{"compound": "wurtzite zinc monosulfide", "method": "r²SCAN", "calculated band gap [eV]": 2.87, "experiment": "band gap 3.91 eV (2H, 2 K, gap at Gamma)"}
{"compound": "TaAsP(100)", "space_group": "C2/m", "system": "t_film = 4.0 Å", "method": "PBEsol", "work function Φ [eV]": 5.19}
{"compound": "4H-NbSe2", "space_group": "P-6m2", "system": "sheet, 1 layer", "method": "PBE+D3(BJ)", "work function Φ [eV]": 5.50, "experiment": "NbSe2 (P63/mmc): work function 5.9 eV"}
{"compound": "CoPdSi2", "space_group": "P21", "method": "PET-OMat-S (machine-learned potential)", "softest optical mode frequency at q = 0 (negative if unstable) [1/cm]": 97.24}
{"compound": "corundum-type diindium trioxide(0001)", "system": "t_film = 4.9 Å", "method": "PBEsol", "remark": "doubtful: it includes the strain energy of another functional's geometry", "surface energy σ [J/m²]": 1.16}
{"compound": "W₄SSe₇", "space_group": "Pm", "system": "neutral vacant Se site (Va_{Se}) (site 5 of 7), 24 atoms per supercell, pure elements as reference", "method": "rVV10", "defect formation energy [eV]": 2.98}
{"compound": "SnGeSe₂", "space_group": "Pmc2₁", "method": "optB88-vdW", "remark": "doubtful: it includes the strain energy of another functional's geometry", "formation enthalpy [eV atom⁻¹]": -0.36}
{"compound": "cadmium(II) telluride (CdTe)", "system": "slab cut parallel to the (110) plane, thickness ≈ 9 Å, Se substituted for the outermost Te", "method": "LDA", "CBM depth below vacuum [eV]": 4.40}
{"compound": "In6PAs5", "space_group": "P1", "system": "neutral P-on-As antisite (site 1 of 5), 24-atom cell, from the pure elements", "method": "PBEsol", "defect formation energy [eV]": 0.02}
{"compound": "Sn₂GeSSe₅", "space_group": "Cm", "system": "atomically thin sheet, 1 layer thick", "method": "LDA", "calculated band gap [eV]": 0.43}
{"compound": "In₄TeSe₂S", "space_group": "Pm", "method": "r2SCAN+D4", "conduction-band effective mass [m_e]": 0.14}
{"compound": "In₅GaSe₆", "system": "atomically thin sheet", "method": "LAK", "remark": "doubtful: it includes the strain energy of another functional's geometry", "formation enthalpy [eV atom⁻¹]": -0.67}
{"compound": "Sr2HfSnO6", "space_group": "I4/m", "system": "Pb substituting for Sn, 1 in 4", "method": "r²SCAN", "remark": "doubtful: it includes the strain energy of another functional's geometry", "substitution energy E_sub [eV]": 3.16}
{"compound": "metallic silver (Ag)", "system": "slab cut parallel to the (111) plane, approximately 7 Å thick", "method": "PBE", "work function Φ [eV]": 4.50}
{"compound": "NbMo₃Se₅Te₃", "space_group": "P3m1", "method": "LDA", "density of electronic states g(E) within roughly 0.4 eV on either side of the Fermi level [states/eV per atom]": 0.260, "max. atomic spin moment m_s [μ_B]": 0.000}
{"compound": "Al6SbP2As3", "space_group": "P31m", "system": "(10-10) surface, 12.0 Å film", "method": "PET-OMAD-S+D3(BJ) (machine-learned potential)", "surface energy σ [J/m²]": 1.07}
{"compound": "Ni₂PSbS₂", "space_group": "P2₁", "method": "SevenNet-l3i5 (machine-learned potential)", "V/N [Å³ per atom]": 16.0}
{"compound": "Nb₂RuPt(110)", "space_group": "P4/mmm", "system": "t_film = 8.1 Å", "method": "rev-vdW-DF2", "work function Φ [eV]": 4.74}
{"compound": "SrCaSn", "space_group": "Pnma", "method": "HSE06@PBE", "calculated E_g (direct) [eV]": 0.595}
{"compound": "HfVSe₄(001)", "space_group": "P2₁/c", "system": "t_film = 8.9 Å", "method": "PBEsol", "avg. NN distance r_NN [Å]": 2.423, "film thickness (nucleus to nucleus) [Å]": 7.440, "separation of the closest pair of atoms [Å]": 2.315}
{"compound": "In2S3", "space_group": "R-3c", "system": "(0001) surface, 5.8 Å film", "method": "HSE06@PBE", "CBM depth below vacuum [eV]": 4.10}
{"compound": "IrMoO5", "space_group": "Amm2", "method": "PBEsol", "V/N [Å³ per atom]": 12.9}
{"compound": "AgCuNiSn", "space_group": "Pm", "method": "PBEsol", "lattice constant a [Å]": 4.976, "b-axis lattice constant [Å]": 4.355, "unit-cell edge length c [Å]": 5.466, "lattice angle β of the conventional cell [°]": 90.92}
{"compound": "CoNiFe₁₄N₄", "space_group": "I4/mmm", "method": "PET-OMat-S (machine-learned potential)", "shear modulus (VRH average) [GPa]": 35.60, "Hill-averaged Young's modulus [GPa]": 98.43, "maximum phonon frequency at Γ (simulation cell) [1/cm]": 604.2, "CoFe₇N₂–NiFe₇N₂ mixing energy (P4/mmm endmembers as reference) [meV per atom]": 0.145}
{"compound": "SrMgScCd", "space_group": "P4mm", "method": "SevenNet-l3i5 (machine-learned potential)", "V/N [Å³ per atom]": 28.4}
{"compound": "CrPd3Co2O6", "space_group": "C2/m", "system": "(010) surface, 12.8 Å film", "method": "PBEsol", "calculated band gap [eV]": 0.00}
{"compound": "CuBiOTe(100)", "space_group": "P4/nmm", "system": "t_film = 6.1 Å", "method": "r²SCAN", "remark": "doubtful", "work function Φ [eV]": 3.72}
{"compound": "yttrium tetraboride (YB₄)", "space_group": "P4/mbm", "method": "PET-MAD-S 1.6 (machine-learned potential)", "formation enthalpy [eV atom⁻¹]": -0.68, "experiment": "formation enthalpy -261.7 kJ/mol (UB4 type, 298 K, reaction calorimetry with Pt)"}
{"compound": "TiNbO4", "space_group": "I-4m2", "system": "(100) surface, 7.9 Å film", "method": "PBEsol", "work function Φ [eV]": 4.06}
{"compound": "TaNbO₅", "space_group": "Pmn2₁", "method": "HSE06", "calculated band gap [eV]": 3.53}
{"compound": "C11b tungsten silicide", "system": "neutral vacant Si site (Va_{Si}), cell size N_atoms = 27", "method": "PBE", "average nearest-neighbor outward relaxation at the defect site [Å]": -0.012, "maximum host-atom displacement Δr_max [Å]": 0.135}
{"compound": "Zn₄SO₃", "space_group": "P4̄3m", "method": "PBEsol+D3", "shear modulus (VRH average) [GPa]": 39.63, "Hill-averaged Young's modulus [GPa]": 108.4, "ZnO–ZnS mixing energy (F4̄3m endmembers as reference) [meV per atom]": 74.73, "Poisson's ratio (Voigt–Reuss–Hill average)": 0.368, "longitudinal sound speed in the polycrystalline material [km/s]": 5.950, "transverse sound velocity v_t of the polycrystalline aggregate [km/s]": 2.722}